Simulation summary

Compound; Space group; System; Theory; Remark; Result; observed
rhombohedral YOF; R-3m; Y vacancy; r2SCAN with HSE06 band edges; -; "zero-phonon line for electron capture in charge state -2 4.48 eV; relaxation energy for electron capture in charge state -2 1.36 eV; mean energy of the phonons coupled to electron capture by a center of charge -2 45 meV; lower bound on the electron–phonon coupling strength (Huang–Rhys S) for electron capture at defect charge -2 30.4; classical barrier for electron capture by multiphonon emission at a center of charge -2 1.79 eV; peak photon energy emitted if electron capture by the -2 charge state is radiative 3.12 eV"; -
ordered Mg0.4Cd0.2Zn0.4Te; No. 119; Al_Zn center; DD-RSH-CAM; -; "ε(-/+) − Ev 2.60 eV; Ec − ε(-/+) 0.29 eV"; -
Cu2CdSnTe2S2; Fmm2; (001) surface, ending in half a plane of Cu over 2 Te; r2SCAN+rVV10; -; electron work function 4.3 eV; -
tetragonal Ba2YCu3O6; P4/mmm; neutral O vacancy, site 4i at 0 0.5 0.12, O-rich; DFT-r2SCAN; -; "E_f (unrelaxed) 3.53 eV; ΔM_tot 0.0 μ_B"; -
pyrochlore Sc2Si2O7; No. 227; V_O center, Wyckoff position 48f (0.43, 0.12, 0.12); r2SCAN with HSE06 band edges; further charges may be stable; "zero-phonon line for hole capture in charge state +1 4.07 eV; dFC (hole capture, initial charge state +1) 1.53 eV; average phonon energy ⟨ħω⟩ for hole trapping at a defect of charge +1 77 meV; Huang–Rhys factor S (lower bound, hole capture, q = +1) 19.9; classical nonradiative hole-trapping barrier (defect charge +1 before capture) 1.06 eV; emission peak energy for radiative hole capture in charge state +1 2.54 eV"; -
Sc2MnO4; No. 227; (100) face, top layer a half-occupied layer of Mn, then 2 O, from the bulk band edges; r2SCAN+U; -; ionization energy 5.1 eV; -
Pt2LaB2C; No. 139; -; DFT-r2SCAN; -; "B–C nearest-neighbor distance 1.48 angstrom; Pt–B nearest-neighbor distance 2.28 angstrom; La–C nearest-neighbor distance 2.75 angstrom"; -
AlPS4; No. 112; (001) face, top layer 2 S, then AlP; r2SCAN+rVV10; -; calculated electronic band gap of the surface 2.93 eV; -
Ho3TbS6; No. 11; Tb_i center; r2SCAN with HSE06 band edges; further charges may be stable; "unpaired electron count excluding 4f shells at charge +3 0.00; unpaired electron count excluding 4f shells at charge +2 1; unpaired electron count excluding 4f shells at charge +1 0.00"; -
ZnTe; F-43m; Sb on Te's site; r2SCAN+rVV10 with HSE06 band edges; further charges may be stable; "ε(-/0) − Ev 0.55 eV; Ec − ε(-/0) 1.77 eV"; -
HgLiCsS2; No. 67; La_Hg center; r2SCAN+rVV10 with HSE06 band edges; -; "ε(-/+) − Ev 2.28 eV; Ec − ε(-/+) 1.21 eV"; -
Cu12As4S13 tennantite; -; -; DFT-r2SCAN; -; formation energy per atom -0.3 eV per atom; formation enthalpy = -674 kJ/mol (at 298 K, by electromotive force measurements)